First-principles data

## cubic VTc [Pm-3m, cubic]
r²SCAN results
a: 3.007 Å
calculated density: 9.094 g/cm3
avg. NN distance rNN: 2.604 Å
minimum nearest-neighbour distance: 2.604 Å
measured: a = 3.025 Å (diffraction)

## ThCr2Si2-type SrCo2Si2 [I4/mmm]
r²SCAN results
a: 3.904 Å
lattice parameter c: 10.86 Å
calculated density: 5.252 g/cm3
avg. NN distance rNN: 2.432 Å
minimum nearest-neighbour distance: 2.241 Å
measured: a = 3.974 Å (powder X-ray diffraction)

## orthorhombic BaIrPdIn2 [Cmme, orthorhombic], Cd_{In} (5-fold site), 1 out of 12
r²SCAN results
a: 6.684 Å
b lattice parameter: 6.642 Å
lattice parameter c: 10.84 Å
average bond length at the dopant site (5 nearest neighbors): 2.709 Å
volumetric strain based on volume per atom: -0.254 %

## monoclinic InGa4P2Sb3 [Cm, monoclinic], Si_{Ga} (next to 1 P and 3 Sb), 1 out of 12
r²SCAN results
a: 7.193 Å
b lattice parameter: 21.23 Å
lattice parameter c: 4.228 Å
average bond length at the dopant site (4 nearest neighbors): 2.527 Å
volumetric strain based on volume per atom: -0.182 %

## Ti2GaC MAX phase [P63/mmc, hexagonal]
GGA-PBEsol results
a: 3.044 Å
lattice parameter c: 13.30 Å
measured: a = 3.063, c = 13.312 Å (single crystal, X-ray diffraction)

## Hg7Se3Te4 [Cm], Ag substituting for Hg (site 6 of 7), 1 in 21
r²SCAN results
a: 7.824 Å
b lattice parameter: 4.516 Å
lattice parameter c: 26.00 Å
average bond length at the dopant site (4 nearest neighbors): 2.704 Å
volumetric strain based on volume per atom: -0.751 %

## chalcopyrite magnesium germanium diphosphide, Bi_{P}, 5% Bi doping
HSE results
a: 5.798 Å
lattice parameter c: 10.70 Å
average bond length at the dopant site (4 nearest neighbors): 2.722 Å
volumetric strain based on volume per atom: 2.032 %

## triclinic thallium trichlorostannate [P-1, triclinic]
r²SCAN+rVV10 results
a: 4.111 Å
b lattice parameter: 8.458 Å
lattice parameter c: 8.514 Å